Computed values

## Ir2OS3 (Cm)
r²SCAN+rVV10 results
remark: the magnetic order is undecided
largest atom-resolved magnetic moment: 0.34 μ_B
spontaneous magnetization: 0.02 T
E(lowest non-FM order) − E(FM): -1 meV per magnetic atom

## Mo4MnFe3Si4 (molybdenum manganese iron silicide) (Pm)
r2SCAN results
largest atom-resolved magnetic moment: 2.83 μ_B
spontaneous magnetization: 0.00 T
abs((N_↑ − N_↓)/(N_↑ + N_↓)) at EF: 0.00 %
E(lowest non-FM order) − E(FM): -39 meV per magnetic atom

## CoTa2S6 (cobalt tantalum sulfide) (P-1)
r²SCAN+rVV10 results
remark: the magnetic order is undecided
largest atom-resolved magnetic moment: 1.00 μ_B
spontaneous magnetization: 0.00 T
abs((N_↑ − N_↓)/(N_↑ + N_↓)) at EF: 0.00 %
E(lowest non-FM order) − E(FM): -1 meV per magnetic atom

## Na3Ru3Mo5O24 (P1)
r²SCAN+U results
largest atom-resolved magnetic moment: 1.19 μ_B
spontaneous magnetization: 0.00 T
E(lowest non-FM order) − E(FM): -132.5 meV per magnetic atom

## MoOsScZnBa4O12 (P63mc)
r²SCAN+U+rVV10 results
largest atom-resolved magnetic moment: 1.28 μ_B
spontaneous magnetization: 0.00 T
E(lowest non-FM order) − E(FM): -16 meV per magnetic atom

## VPtSbS6 (P-1)
r²SCAN+rVV10 results
largest atom-resolved magnetic moment: 1.57 μ_B
spontaneous magnetization: 0.00 T
E(lowest non-FM order) − E(FM): -27 meV per magnetic atom

## TcRuCrO3F6 (P3c1)
r²SCAN+U results
largest atom-resolved magnetic moment: 2.40 μ_B
spontaneous magnetization: 0.00 T

## FeCoRuSi (iron cobalt ruthenium silicide) (F-43m)
r²SCAN+rVV10 results
largest atom-resolved magnetic moment: 3.13 μ_B
spontaneous magnetization: 1.23 T
abs((N_↑ − N_↓)/(N_↑ + N_↓)) at EF: 89 %
E(lowest non-FM order) − E(FM): 195 meV per magnetic atom
observed: saturation moment per atom = 1.2 μB (5 K, isothermal magnetisation)

## RuOs3O8 (ruthenium osmium oxide) (Immm)
r2SCAN results
largest atom-resolved magnetic moment: 0.42 μ_B
spontaneous magnetization: 0.01 T
abs((N_↑ − N_↓)/(N_↑ + N_↓)) at EF: 4 %

## CuSrS2O6 (P21/c)
r2SCAN results
remark: the magnetic order is undecided
largest atom-resolved magnetic moment: 0.56 μ_B
spontaneous magnetization: 0.08 T
E(lowest non-FM order) − E(FM): 0.0 meV per magnetic atom

## Cu3ZnO4 (copper zinc oxide) (P42/mmc)
r²SCAN+rVV10 results
largest atom-resolved magnetic moment: 0.60 μ_B
spontaneous magnetization: 0.00 T
E(lowest non-FM order) − E(FM): -32 meV per magnetic atom

## Zr3TiO6 (R3)
r2SCAN results
largest atom-resolved magnetic moment: 0.73 μ_B
spontaneous magnetization: 0.00 T
abs((N_↑ − N_↓)/(N_↑ + N_↓)) at EF: 0.00 %
E(lowest non-FM order) − E(FM): -30 meV per magnetic atom

## YZrIrO6 (Cc)
r2SCAN results
largest atom-resolved magnetic moment: 0.75 μ_B
spontaneous magnetization: 0.00 T
abs((N_↑ − N_↓)/(N_↑ + N_↓)) at EF: 0.00 %
E(lowest non-FM order) − E(FM): -17 meV per magnetic atom

## Be2Co4Mo3W3C2 (F-43m)
r2SCAN results
largest atom-resolved magnetic moment: 1.71 μ_B
spontaneous magnetization: 0.00 T
abs((N_↑ − N_↓)/(N_↑ + N_↓)) at EF: 3 %
E(lowest non-FM order) − E(FM): -13 meV per magnetic atom

## hulsite (Fe3O5B)
r²SCAN+U results
remark: the magnetic order is undecided
largest atom-resolved magnetic moment: 4.01 μ_B
spontaneous magnetization: 0.00 T
E(lowest non-FM order) − E(FM): -51 meV per magnetic atom
observed: Fe3O5B (low-temperature charge-ordered ludwigite, doubled c, Pnma): ordered moment = 3.3 μB (for Fe, 10 K, neutron powder diffraction)

## Mn2Hf3MoN3 (manganese hafnium molybdenum nitride) (P4/nmm)
r2SCAN results
remark: the magnetic order is undecided
largest atom-resolved magnetic moment: 3.63 μ_B
spontaneous magnetization: 0.09 T
abs((N_↑ − N_↓)/(N_↑ + N_↓)) at EF: 19 %

## intermetallic Cr2NiIr3 (P-62m)
r2SCAN results
largest atom-resolved magnetic moment: 2.60 μ_B
spontaneous magnetization: 0.00 T
abs((N_↑ − N_↓)/(N_↑ + N_↓)) at EF: 0.00 %
E(lowest non-FM order) − E(FM): -298 meV per magnetic atom

## BaBiCuF7 (P1)
r2SCAN results
largest atom-resolved magnetic moment: 0.75 μ_B
spontaneous magnetization: 0.00 T
E(lowest non-FM order) − E(FM): -12 meV per magnetic atom

## FeCsSiO4 (F-43m)
r2SCAN results
largest atom-resolved magnetic moment: 3.70 μ_B
spontaneous magnetization: 0.00 T
E(lowest non-FM order) − E(FM): -28 meV per magnetic atom

## intermetallic TiNb3Fe4Al16 (P4/mmm)
r2SCAN results
remark: the magnetic order is undecided
largest atom-resolved magnetic moment: 2.44 μ_B
spontaneous magnetization: 0.28 T
abs((N_↑ − N_↓)/(N_↑ + N_↓)) at EF: 42 %
E(lowest non-FM order) − E(FM): -1 meV per magnetic atom

## Nb2VO7 (niobium vanadium oxide) (P4/mmm)
r²SCAN+U+rVV10 results
largest atom-resolved magnetic moment: 0.69 μ_B
spontaneous magnetization: 0.00 T
E(lowest non-FM order) − E(FM): -48 meV per magnetic atom

## Cu3BeO4 (copper beryllium oxide) (P42/mmc)
r²SCANh results
largest atom-resolved magnetic moment: 0.67 μ_B
spontaneous magnetization: 0.00 T
E(lowest non-FM order) − E(FM): -12 meV per magnetic atom

## CoCr4Te8 (P-3m1)
r²SCANh results
remark: the magnetic order is undecided
largest atom-resolved magnetic moment: 3.30 μ_B
spontaneous magnetization: 0.40 T
E(lowest non-FM order) − E(FM): 20 meV per magnetic atom

## CaCuO2 (I41/amd)
r²SCAN+U results
remark: the magnetic order is undecided
largest atom-resolved magnetic moment: 0.66 μ_B
spontaneous magnetization: 0.00 T
E(lowest non-FM order) − E(FM): -0.4 meV per magnetic atom
observed: CaCuO2 (P4/mmm): ordered moment = 0.51 μB (for Cu)

## Ti6MnGe (titanium manganese germanide) (Pmmn)
r2SCAN results
largest atom-resolved magnetic moment: 3.65 μ_B
spontaneous magnetization: 0.20 T
abs((N_↑ − N_↓)/(N_↑ + N_↓)) at EF: 24 %
E(lowest non-FM order) − E(FM): 46 meV per magnetic atom

## ErFe3N4 (erbium iron nitride) (I-42m)
r2SCAN results
remark: 4f moments left out
largest atom-resolved magnetic moment: 3.22 μ_B
spontaneous magnetization: 0.16 T
abs((N_↑ − N_↓)/(N_↑ + N_↓)) at EF: 64 %

## CaCoGe (calcium cobalt germanide) (P4/nmm)
r2SCAN results
largest atom-resolved magnetic moment: 1.29 μ_B
spontaneous magnetization: 0.00 T
abs((N_↑ − N_↓)/(N_↑ + N_↓)) at EF: 0.00 %
E(lowest non-FM order) − E(FM): -53 meV per magnetic atom

## K2NaScAl2V8Si14O46 (P1)
r²SCAN+U+rVV10 results
remark: the magnetic order is undecided
largest atom-resolved magnetic moment: 1.54 μ_B
spontaneous magnetization: 0.04 T
E(lowest non-FM order) − E(FM): -7 meV per magnetic atom

## Sc2Fe4Cd2Cu8Sb2O21 (P1)
r²SCAN+U results
remark: the magnetic order is undecided
largest atom-resolved magnetic moment: 4.03 μ_B
spontaneous magnetization: 0.00 T
E(lowest non-FM order) − E(FM): -132 meV per magnetic atom

## Cu3SnO5 (copper tin oxide) (P21/c)
r²SCAN+rVV10 results
largest atom-resolved magnetic moment: 0.61 μ_B
spontaneous magnetization: 0.00 T
E(lowest non-FM order) − E(FM): -58 meV per magnetic atom

## intermetallic Mn2CoZn (P1)
r2SCAN results
remark: the magnetic order is undecided
largest atom-resolved magnetic moment: 3.85 μ_B
spontaneous magnetization: 0.51 T
abs((N_↑ − N_↓)/(N_↑ + N_↓)) at EF: 2 %
E(lowest non-FM order) − E(FM): -38 meV per magnetic atom

## Mn3RuGaSb5 (manganese ruthenium gallium antimonide) (Cmmm)
r²SCAN+rVV10 results
largest atom-resolved magnetic moment: 3.72 μ_B
spontaneous magnetization: 0.52 T
abs((N_↑ − N_↓)/(N_↑ + N_↓)) at EF: 24 %
E(lowest non-FM order) − E(FM): 30 meV per magnetic atom